tetragonal SiS2 (I-42d), neutral S vacancy, 24-atom host supercell, Si-rich regime
functional: revTPSS
remark: doubtful: it includes the strain energy of another functional's geometry
E_f: 1.35 eV

2H-AlN, neutral interstitial N, 36-atom host supercell, Al-rich regime
functional: PET-OMat-S (machine-learned potential)
E_f: 7.54 eV

PdCd3 (Pm-3m), neutral Cd interstitial, 32-atom cell
functional: GGA-PBEsol
mean density of states in a window of roughly ±0.4 eV centred on EF: 0.289 states/eV per atom

ordered Mg0.5Zn0.5Te (R3m), (11-20) face, film 6.6 angstroms in thickness
functional: GGA-PBEsol
surface energy per unit area: 0.35 J/m^2

Si4CGe3 (P1), B substituting for C, 1 in 4
functional: GGA-PBE
mean density of states in a window of roughly ±0.4 eV centred on EF: 0.101 states/eV per atom

HfZr3O8 (Pmm2), neutral O vacancy (site 2 of 6), 24-atom cell
functional: GGA-PBE
largest displacement of a host atom: 0.222 Å

ordered Sn0.5Ge0.25Si0.25 (P3m1), Bi-on-Sn substitution (next to 4 Ge), 1 out of 16
functional: GGA-PBE
mean density of states in a window of roughly ±0.4 eV centred on EF: 0.195 states/eV per atom

SrInAl2Sb (P3m1), (11-20) face, film 4.5 angstroms in thickness
functional: LDA
VBM depth below vacuum: 4.18 eV

CdCl2 (R-3m), sheet, 1 layer
functional: LDA
VBM depth below vacuum: 8.20 eV

zinc-blende CdTe, (110) face, film 9.3 angstroms in thickness
functional: HSE
calculated direct band gap: 2.271 eV
experiment: bulk CdTe (β, F-43m): band gap 1.44 eV (300 K)

double perovskite Ba2YRuO6
functional: GGA-PBEsol
unit cell dimension a: 8.312 Å
experiment: a = 8.333 Å (295 K, synchrotron X-ray powder diffraction)

HfTiSi4 (Amm2), (010) surface, 7.2 Å film
functional: GGA-PBEsol
mean density of states in a window of roughly ±0.2 eV centred on EF: 0.662 states/eV per atom